With GGA-PBEsol, we obtain for Pd₇Ni (Fm3̄m) a lowest zone-center optical phonon frequency (negative if imaginary) of 90.57 cm-1.
Calculations on BN (F-43m) (+2% uniaxial strain along [001]) with r²SCAN yield a lowest zone-center optical phonon frequency (negative if imaginary) of 1015 cm-1, a mean high-frequency relative permittivity of 4.471, a directionally averaged long-wavelength refractive index of 2.114 and a n_e − n_o of 0.025. Experiment gives unstrained BN (F-43m) an electronic permittivity of 4.5 and a refractive index of 2.1 (300 K, infrared). Experiment gives unstrained BN (hexagonal layered (hBN), P63/mmc) a size of the birefringence of 0.9 (single crystal, at 250 nm, optically negative, imaging spectroscopic ellipsometry).